Simulation summary

Within PBE, Cu2InGaO4 in P-3m1 (biaxial ε∥ = +1.2%, (0001) plane) is found to have a cell length a of 3.225 Å, a cell parameter along the c axis of 11.57 Å, a density of 5.985 g/cm³, a mean nearest-neighbour (NN) spacing of 1.924 Å, a shortest Ga–neighbor distance in the first coordination shell of 2.089 Å and a largest Ga–ligand distance in the first coordination shell of 2.089 Å. Within PBEsol, CsYO2 in P6_3/mmc (at a pressure of 3 GPa) is found to have a cell length a of 3.469 Å, a cell parameter along the c axis of 13.31 Å, a density of 6.077 g/cm³, a mean nearest-neighbour (NN) spacing of 2.465 Å, a shortest Cs–neighbor distance in the first coordination shell of 2.985 Å and a largest Cs–ligand distance in the first coordination shell of 2.985 Å. Within PBEsol, GeSiO4 in I4_1md (biaxial ε∥ = +0.5%, (001) plane) is found to have a cell length a of 6.126 Å, a cell parameter along the c axis of 5.561 Å, a density of 5.242 g/cm³, a mean nearest-neighbour (NN) spacing of 1.790 Å, a shortest Ge–neighbor distance in the first coordination shell of 1.869 Å and a largest Ge–ligand distance in the first coordination shell of 1.891 Å. HfSnGeSi3N8 in Pm (at a pressure of 1.5 GPa) was studied in PBE, where its cell length a equals 7.965 Å, its cell length b equals 3.108 Å, its cell parameter along the c axis equals 8.022 Å, its density equals 5.274 g/cm³, its mean nearest-neighbour (NN) spacing equals 1.805 Å and its shortest N–neighbor distance in the first coordination shell equals 1.692 Å. Ba2SrTi3O9 in Cm (biaxial ε∥ = +1%, (001) plane) was studied in r²SCAN, where its cell length a equals 9.876 Å, its cell length b equals 5.683 Å, its cell parameter along the c axis equals 6.869 Å, its density equals 5.598 g/cm³, its mean nearest-neighbour (NN) spacing equals 2.059 Å and its shortest Sr–neighbor distance in the first coordination shell equals 2.692 Å. Within r2SCAN+D3(BJ), TaPtS4 in P2/m (at a pressure of 0.5 GPa) is found to have a cell length a of 5.602 Å, a cell length b of 3.503 Å, a cell parameter along the c axis of 5.990 Å, a density of 7.124 g/cm³, a mean nearest-neighbour (NN) spacing of 2.420 Å and a shortest Pt–neighbor distance in the first coordination shell of 2.416 Å. Within PBE+U, EuPtGe2 in Immm is found to have a cell length a of 4.545 Å, a cell length b of 9.045 Å and a cell parameter along the c axis of 16.49 Å. Within r²SCAN, Hf3Zr3Al6C10 in P3m1 (+3% biaxial strain in the (11-20) plane) is found to have a cell length a of 3.396 Å, a cell parameter along the c axis of 28.31 Å, a density of 6.550 g/cm³, a mean nearest-neighbour (NN) spacing of 2.154 Å, a shortest Zr–neighbor distance in the first coordination shell of 2.315 Å and a largest Zr–ligand distance in the first coordination shell of 2.603 Å. BiNi3F12 in Im-3m was studied in PBE+U, where its cell length a equals 7.992 Å. PbHfO2S in P4/mmm (at a pressure of 5 GPa) was studied in PBEsol, where its cell length a equals 4.058 Å, its cell parameter along the c axis equals 5.019 Å, its density equals 9.035 g/cm³, its mean nearest-neighbour (NN) spacing equals 2.293 Å, its shortest O–neighbor distance in the first coordination shell equals 2.029 Å and its largest O–ligand distance in the first coordination shell equals 2.029 Å. Ga3AlN2P2 in Cmm2 (+3.6% biaxial strain in the (001) plane) was studied in PBEsol, where its cell length a equals 7.264 Å, its cell length b equals 7.291 Å, its cell parameter along the c axis equals 4.742 Å, its density equals 4.313 g/cm³, its mean nearest-neighbour (NN) spacing equals 2.096 Å and its shortest N–neighbor distance in the first coordination shell equals 1.976 Å. Hf2TaNbC4 in C2/m was studied in PBE, where its cell length a equals 10.71 Å, its cell length b equals 3.217 Å, its cell parameter along the c axis equals 5.577 Å, its density equals 11.91 g/cm³, its mean nearest-neighbour (NN) spacing equals 2.262 Å and its ∠(a, c) of the conventional cell equals 100.0 °. As measured, BaCeO3 (tetragonal perovskite) has a density of 6.363 g/cm³ (theoretical density). Within r²SCAN, BaCeO3 in Pm-3m is found to have a cell length a of 4.441 Å, a density of 6.168 g/cm³ and a mean nearest-neighbour (NN) spacing of 2.405 Å. BaCd2V2O8 in R-3 was studied in PBE+U, where its cell length a equals 5.470 Å and its cell parameter along the c axis equals 22.13 Å. ReWS2Se2 in P3m1 (at a pressure of 4.5 GPa) was studied in PBE+D3(BJ), where its cell length a equals 3.142 Å, its cell parameter along the c axis equals 12.05 Å, its density equals 9.546 g/cm³, its mean nearest-neighbour (NN) spacing equals 2.430 Å, its shortest W–neighbor distance in the first coordination shell equals 2.392 Å and its largest W–ligand distance in the first coordination shell equals 2.518 Å. TaNbC2 in R-3m was studied in PBEsol, where its cell length a equals 3.143 Å, its cell parameter along the c axis equals 15.41 Å, its density equals 11.25 g/cm³, its mean nearest-neighbour (NN) spacing equals 2.219 Å, its shortest Nb–neighbor distance in the first coordination shell equals 2.232 Å and its largest Nb–ligand distance in the first coordination shell equals 2.232 Å. MgNd10FeSb4 in I422 was studied in PBE, where its cell length a equals 12.39 Å and its cell parameter along the c axis equals 6.226 Å. In the lab, TiSi (Pnma) shows a = 6.55, b = 3.64, c = 4.99 Å (published cell of synthetic TiSi, on the paper's own axes). In the lab, TiSi (Pnma) at ambient pressure shows a density of 4.21 g/cm³ (X-ray). Within PBE, FeB-type TiSi in Pnma (at a pressure of 4 GPa) is found to have a cell length a of 6.460 Å, a cell length b of 3.621 Å, a cell parameter along the c axis of 4.968 Å, a density of 4.342 g/cm³, a mean nearest-neighbour (NN) spacing of 2.467 Å and a shortest Si–neighbor distance in the first coordination shell of 2.387 Å. La2MnAuAl6 in P4mm was studied in PBE, where its cell length a equals 4.335 Å and its cell parameter along the c axis equals 11.14 Å. Within PBEsol, Ga2BP3 in Imm2 (biaxial ε∥ = +1.5%, (001) plane) is found to have a cell length a of 3.642 Å, a cell length b of 11.01 Å, a cell parameter along the c axis of 5.140 Å, a density of 3.917 g/cm³, a mean nearest-neighbour (NN) spacing of 2.115 Å and a shortest Ga–neighbor distance in the first coordination shell of 2.324 Å. NbSiC2 in P3m1 was studied in PBEsol, where its cell length a equals 3.196 Å, its cell parameter along the c axis equals 10.94 Å, its density equals 4.977 g/cm³ and its mean nearest-neighbour (NN) spacing equals 1.962 Å. Experiment gives Mn3Ga (D0_3, Fm-3m) a = 5.91 Å (cubic, out-of-plane parameter, film on V (001)). Experiment gives Mn3Ga (tetragonal, I4/mmm) a density of 7184 kg/m³, or 7.184 g/cm³ (300 K, from X-ray cell). Within PBEsol, cubic Mn3Ga in Fm-3m is found to have a cell length a of 5.703 Å, a density of 8.397 g/cm³, a mean nearest-neighbour (NN) spacing of 2.470 Å, a shortest Mn–neighbor distance in the first coordination shell of 2.470 Å and a largest Mn–ligand distance in the first coordination shell of 2.470 Å. Within PBEsol, ZrTiSiGe in Pm is found to have a cell length a of 5.199 Å, a cell length b of 3.724 Å, a cell parameter along the c axis of 13.61 Å, a density of 6.045 g/cm³, a mean nearest-neighbour (NN) spacing of 2.561 Å and a ∠(a, c) of the conventional cell of 90.14 °. Within PBE, LaLuAl2O6 in I-42m (at 12 GPa) is found to have a cell length a of 5.175 Å, a cell parameter along the c axis of 7.448 Å, a density of 7.722 g/cm³, a mean nearest-neighbour (NN) spacing of 1.965 Å, a shortest La–neighbor distance in the first coordination shell of 2.451 Å and a largest La–ligand distance in the first coordination shell of 2.826 Å. Li7Mg in P-6m2 was studied in PBEsol, where its cell length a equals 6.090 Å, its cell parameter along the c axis equals 5.043 Å, its density equals 0.747 g/cm³ and its mean nearest-neighbour (NN) spacing equals 3.036 Å. Measurements on unstrained SrAl2Si2 (P-3m1) find a = 4.183, c = 7.41 Å (single crystal, 90 K, single-crystal diffraction). Within PBE, SrAl2Si2 in P-3m1 (-3% biaxial strain in the (0001) plane) is found to have a cell length a of 4.081 Å, a cell parameter along the c axis of 7.553 Å, a density of 3.015 g/cm³, a mean nearest-neighbour (NN) spacing of 2.615 Å, a shortest Sr–neighbor distance in the first coordination shell of 3.147 Å and a largest Sr–ligand distance in the first coordination shell of 3.147 Å. In experiments on unstrained SiC (21R, R3m), a = 3.08, c = 52.89 Å. In experiments on unstrained SiC (hexagonal, P63mc), the density is 3.2 g/cm³ (300 K). Within PBEsol, 21R-SiC (biaxial ε∥ = +0.8%, (0001) plane) is found to have a cell length a of 3.105 Å, a cell parameter along the c axis of 52.81 Å, a density of 3.170 g/cm³, a mean nearest-neighbour (NN) spacing of 1.892 Å, a shortest C–neighbor distance in the first coordination shell of 1.891 Å and a largest C–ligand distance in the first coordination shell of 1.899 Å. Within rVV10, W3MoSe7Te in Cm is found to have a cell length a of 27.37 Å, a cell length b of 3.384 Å, a cell parameter along the c axis of 5.852 Å, a density of 8.328 g/cm³, a mean nearest-neighbour (NN) spacing of 2.587 Å and a ∠(a, c) of the conventional cell of 102.3 °. Within r²SCAN, CuGaW2O8 in C2/c (-2% biaxial strain in the (100) plane) is found to have a cell length a of 9.415 Å, a cell length b of 11.14 Å, a cell parameter along the c axis of 4.837 Å, a density of 8.232 g/cm³, a mean nearest-neighbour (NN) spacing of 1.877 Å and a shortest W–neighbor distance in the first coordination shell of 1.810 Å. When In2CdO4 (spinel, Fd-3m) at ambient pressure is measured, the density is 6.92 g/cm³ (powder). Within PBEsol, In2CdO4 in I4/mmm (at a pressure of 4 GPa) is found to have a cell length a of 4.037 Å, a cell parameter along the c axis of 10.89 Å, a density of 7.600 g/cm³, a mean nearest-neighbour (NN) spacing of 2.157 Å and a mean bond length between the In site and its 4 nearest neighbours of 2.260 Å. Measurements on unstrained ZnSiO3 (amorphous) find a density of 3.86 g/cm³ (glass). Within PBEsol, ZnSiO3 in Imm2 (-1.2% uniaxial strain along [100]) is found to have a cell length a of 2.718 Å, a cell length b of 10.89 Å, a cell parameter along the c axis of 5.882 Å, a density of 5.394 g/cm³, a mean nearest-neighbour (NN) spacing of 1.830 Å and a shortest Zn–neighbor distance in the first coordination shell of 1.976 Å. Within PBEsol, Ca2Pb3Sn3 in P-4m2 (biaxial ε∥ = +1.5%, (001) plane) is found to have a cell length a of 4.865 Å, a cell parameter along the c axis of 9.361 Å, a density of 7.929 g/cm³, a mean nearest-neighbour (NN) spacing of 3.364 Å, a shortest Sn–neighbor distance in the first coordination shell of 3.352 Å and a largest Sn–ligand distance in the first coordination shell of 3.440 Å.